When rock-salt SnSb is calculated with DFT (PBEsol), the crystallographic density D_x is 7.081 g/cm3, the average nearest-neighbor distance is 3.044 Å, the cell parameter a is 6.087 Å and the ⟨d_NN⟩ (Sn site, 3-fold coordination) is 3.044 Å. Experiment gives it a density of 6.94 g/cm³ (B1) and a = 6.13 Å (NaCl type).
When Mg3TiAg4 intermetallic (space group P4/mmm) is calculated with r2SCAN meta-GGA, the crystallographic density D_x is 6.439 g/cm3, the average nearest-neighbor distance is 2.830 Å, the cell parameter a is 4.661 Å, the c-axis length is 6.556 Å and the ⟨d_NN⟩ (Ti site, 8-fold coordination) is 2.810 Å.
We ran DFT (PBEsol) on Sr3Ag2Mg2P4 (strontium silver magnesium phosphide) (space group P-3m1) and found that its crystallographic density D_x is 4.337 g/cm3, its average nearest-neighbor distance is 2.719 Å, its cell parameter a is 4.324 Å, its c-axis length is 15.40 Å and its ⟨d_NN⟩ (Mg site, 4-fold coordination) is 2.617 Å.
We ran r2SCAN meta-GGA on ScBr3 (scandium bromide) (space group Pm-3m) and found that its crystallographic density D_x is 3.219 g/cm3, its average nearest-neighbor distance is 2.638 Å, its cell parameter a is 5.276 Å and its ⟨d_NN⟩ (Br site, 2-fold coordination) is 2.638 Å. Experiment gives ScBr3 (R-3) a density of 3.91 g/cm³ (293 K).
When HfAuNiZn intermetallic (space group F-43m) is calculated with r2SCAN meta-GGA, the crystallographic density D_x is 13.25 g/cm3, the average nearest-neighbor distance is 2.729 Å, the cell parameter a is 6.303 Å and the ⟨d_NN⟩ (Ni site, 8-fold coordination) is 2.729 Å.
When LuZnGa3 intermetallic (space group I4mm) is calculated with DFT (PBEsol), the crystallographic density D_x is 8.438 g/cm3, the average nearest-neighbor distance is 2.546 Å, the cell parameter a is 4.091 Å, the c-axis length is 10.57 Å and the ⟨d_NN⟩ (Lu site, 16-fold coordination) is 3.230 Å.
When Pb2Si (lead silicide) (space group P3m1) is calculated with r2SCAN meta-GGA, the crystallographic density D_x is 7.266 g/cm3, the average nearest-neighbor distance is 2.737 Å, the cell parameter a is 4.521 Å, the c-axis length is 11.43 Å and the ⟨d_NN⟩ (Pb site, 4-fold coordination) is 2.842 Å.
When VAl2AsO8 (space group F-43m) is calculated with HSE06 hybrid DFT, the crystallographic density D_x is 4.011 g/cm3, the average nearest-neighbor distance is 1.701 Å, the cell parameter a is 7.988 Å, the mean V–neighbor distance (4 nearest neighbors) is 1.693 Å and the mean As–neighbor distance (4 nearest neighbors) is 1.679 Å.
We ran rVV10 on HfTe2 (hafnium telluride) (space group I4/mmm) and found that its crystallographic density D_x is 8.825 g/cm3, its average nearest-neighbor distance is 3.037 Å, its cell parameter a is 4.414 Å, its c-axis length is 16.75 Å and its ⟨d_NN⟩ (Hf site, 5-fold coordination) is 3.110 Å.
When Cs3KCu3Ag (space group Pmm2) is calculated with r2SCAN meta-GGA, the crystallographic density D_x is 4.031 g/cm3, the average nearest-neighbor distance is 2.948 Å, the cell parameter a is 4.771 Å, the lattice parameter b is 5.457 Å, the mean Cs–neighbor distance (2 nearest neighbors) is 3.495 Å and the mean K–neighbor distance (2 nearest neighbors) is 3.212 Å.
When MoTa2W3 intermetallic (space group Amm2) is calculated with r2SCAN meta-GGA, the crystallographic density D_x is 17.01 g/cm3, the average nearest-neighbor distance is 2.758 Å, the cell parameter a is 3.202 Å, the lattice parameter b is 4.526 Å, the c-axis length is 13.60 Å and the ⟨d_NN⟩ (Mo site, 14-fold coordination) is 2.961 Å.
When K2GeH6 (space group Fm-3m) is calculated with HSE06 hybrid DFT, the crystallographic density D_x is 2.093 g/cm3, the average nearest-neighbor distance is 1.939 Å, the cell parameter a is 7.925 Å and the ⟨d_NN⟩ (Ge site, 6-fold coordination) is 1.688 Å.
When Cu3N (copper nitride) (space group Pm-3m) (+1.6% biaxial strain parallel to (110)) is calculated with HSE06 hybrid DFT, the crystallographic density D_x is 6.012 g/cm3, the average nearest-neighbor distance is 1.917 Å, the shortest bond length from N to its first coordination sphere is 1.909 Å, the longest N–neighbour distance in the first coordination sphere is 1.940 Å and the strain perpendicular to the (110) plane is -1.623 %. In experiments on unstrained Cu3N (Pm-3m), the density is 5.84 g/cm³ (298 K).
When Y3InO (yttrium indium oxide) (space group Pm-3m) is calculated with r2SCAN meta-GGA, the crystallographic density D_x is 6.076 g/cm3, the average nearest-neighbor distance is 2.583 Å, the cell parameter a is 4.772 Å and the ⟨d_NN⟩ (In site, 12-fold coordination) is 3.374 Å.
We ran r2SCAN meta-GGA on LaBa2SbO6 (space group C2/m) and found that its crystallographic density D_x is 6.487 g/cm3, its average nearest-neighbor distance is 2.186 Å, its cell parameter a is 10.55 Å, its lattice parameter b is 6.095 Å, its c-axis length is 6.152 Å and its conventional-cell β is 125.2 deg.
We ran HSE06 hybrid DFT on Ta2O5 (tantalum oxide) (space group Pbam) and found that its crystallographic density D_x is 5.908 g/cm3, its average nearest-neighbor distance is 1.853 Å, its cell parameter a is 5.765 Å, its lattice parameter b is 11.97 Å, its c-axis length is 3.601 Å and its shortest interatomic distance involving Ta is 1.806 Å. In experiments on Ta2O5 (α, tetragonal), the density is 8.53 g/cm³ (X-ray).
When NaNbN2 (sodium niobium nitride) (space group R-3m) is calculated with DFT (PBEsol), the crystallographic density D_x is 5.077 g/cm3, the average nearest-neighbor distance is 2.197 Å, the cell parameter a is 3.108 Å, the c-axis length is 16.89 Å and the ⟨d_NN⟩ (Nb site, 6-fold coordination) is 2.099 Å. Experimentally, it has a = 3.144, c = 16.942 Å (single crystal, single-crystal diffraction).
We ran rVV10 on Al2Ti4O11 (space group P-1) and found that its crystallographic density D_x is 2.953 g/cm3, its average nearest-neighbor distance is 1.809 Å, its cell parameter a is 5.399 Å, its lattice parameter b is 5.591 Å, its c-axis length is 9.022 Å and its ⟨d_NN⟩ (Ti site, 4-fold coordination) is 1.841 Å.
We ran r2SCAN meta-GGA on In2Ag2Se3S (space group Pm) and found that its crystallographic density D_x is 5.392 g/cm3, its average nearest-neighbor distance is 2.511 Å, its cell parameter a is 5.971 Å, its lattice parameter b is 4.305 Å, its c-axis length is 8.559 Å and its conventional-cell β is 90.12 deg.
When NbCo2Zn intermetallic (space group Fm-3m) (+2.4% biaxial strain parallel to (001)) is calculated with r2SCAN meta-GGA, the crystallographic density D_x is 8.843 g/cm3, the average nearest-neighbor distance is 2.565 Å, the shortest bond length from Zn to its first coordination sphere is 2.565 Å, the longest Zn–neighbour distance in the first coordination sphere is 2.565 Å and the strain perpendicular to the (001) plane is -2.944 %.
We ran r2SCAN meta-GGA on Cd2SeS (space group P-4m2) ((1,1) superlattice) and found that its crystallographic density D_x is 5.151 g/cm3, its average nearest-neighbor distance is 2.580 Å, its cell parameter a is 4.247 Å, its c-axis length is 6.002 Å, its mean S–neighbor distance (4 nearest neighbors) is 2.559 Å and its mean Se–neighbor distance (4 nearest neighbors) is 2.642 Å.
When Sr4Cd3AgIn4 intermetallic (space group Pm) is calculated with r2SCAN meta-GGA, the crystallographic density D_x is 6.019 g/cm3, the average nearest-neighbor distance is 3.077 Å, the cell parameter a is 7.983 Å, the lattice parameter b is 5.009 Å, the c-axis length is 8.659 Å and the conventional-cell β is 90.55 deg.
When Al3P2Sb (space group I-4m2) is calculated with DFT (PBEsol), the crystallographic density D_x is 3.168 g/cm3, the average nearest-neighbor distance is 2.437 Å, the cell parameter a is 4.034 Å, the c-axis length is 17.05 Å and the ⟨d_NN⟩ (Sb site, 4-fold coordination) is 2.605 Å.
We ran HSE06 hybrid DFT on KCdIrH6 (potassium cadmium iridium hydride) (space group F-43m) and found that its crystallographic density D_x is 5.990 g/cm3, its average nearest-neighbor distance is 1.870 Å, its cell parameter a is 7.293 Å and its ⟨d_NN⟩ (K site, 12-fold coordination) is 2.583 Å.
When Ge2ScSbSe5 (space group R3m) is calculated with rVV10, the crystallographic density D_x is 4.985 g/cm3, the average nearest-neighbor distance is 2.711 Å, the cell parameter a is 3.979 Å, the c-axis length is 51.52 Å and the ⟨d_NN⟩ (Sc site, 6-fold coordination) is 2.765 Å.
When InAgSeTe (space group I212121) is calculated with r2SCAN meta-GGA, the crystallographic density D_x is 5.754 g/cm3, the average nearest-neighbor distance is 2.684 Å, the cell parameter a is 6.288 Å, the lattice parameter b is 6.395 Å, the c-axis length is 12.32 Å and the ⟨d_NN⟩ (In site, 4-fold coordination) is 2.715 Å.
When CoSi (cobalt silicide) (space group Pnma) is calculated with r2SCAN meta-GGA, the crystallographic density D_x is 6.366 g/cm3, the average nearest-neighbor distance is 2.265 Å, the cell parameter a is 5.249 Å, the lattice parameter b is 2.892 Å, the c-axis length is 5.981 Å and the ⟨d_NN⟩ (Co site, 10-fold coordination) is 2.481 Å. Measurements on CoSi (P213) find a density of 6.582 g/cm³ (X-ray).
When MnAuF6 (manganese gold fluoride) (space group R-3) is calculated with r2SCAN meta-GGA, the crystallographic density D_x is 5.824 g/cm3, the average nearest-neighbor distance is 1.873 Å, the cell parameter a is 5.053 Å, the c-axis length is 14.16 Å and the ⟨d_NN⟩ (Au site, 6-fold coordination) is 2.221 Å.
We ran r2SCAN meta-GGA on BaAuSn2Ge (barium gold tin germanide) (space group I4mm) and found that its crystallographic density D_x is 8.102 g/cm3, its average nearest-neighbor distance is 2.879 Å, its cell parameter a is 4.917 Å, its c-axis length is 10.92 Å, its mean Sn–neighbor distance (4 nearest neighbors) is 2.850 Å and its mean Ge–neighbor distance (4 nearest neighbors) is 2.820 Å.
When Zn4SSe3 (space group P3m1) is calculated with r2SCAN meta-GGA, the crystallographic density D_x is 5.018 g/cm3, the average nearest-neighbor distance is 2.406 Å, the cell parameter a is 3.951 Å, the c-axis length is 12.98 Å and the ⟨d_NN⟩ (Zn site, 4-fold coordination) is 2.425 Å.
When NbTiSi (niobium titanium silicide) (space group Fmmm) is calculated with r2SCAN meta-GGA, the crystallographic density D_x is 5.885 g/cm3, the average nearest-neighbor distance is 2.595 Å, the cell parameter a is 5.025 Å, the lattice parameter b is 8.664 Å, the c-axis length is 8.754 Å and the ⟨d_NN⟩ (Nb site, 15-fold coordination) is 3.009 Å.
When Pb3GeS3Se (space group Pmmm) is calculated with r2SCAN meta-GGA, the crystallographic density D_x is 7.017 g/cm3, the average nearest-neighbor distance is 2.905 Å, the cell parameter a is 4.171 Å, the lattice parameter b is 5.888 Å, the c-axis length is 8.376 Å and the ⟨d_NN⟩ (Ge site, 6-fold coordination) is 2.878 Å.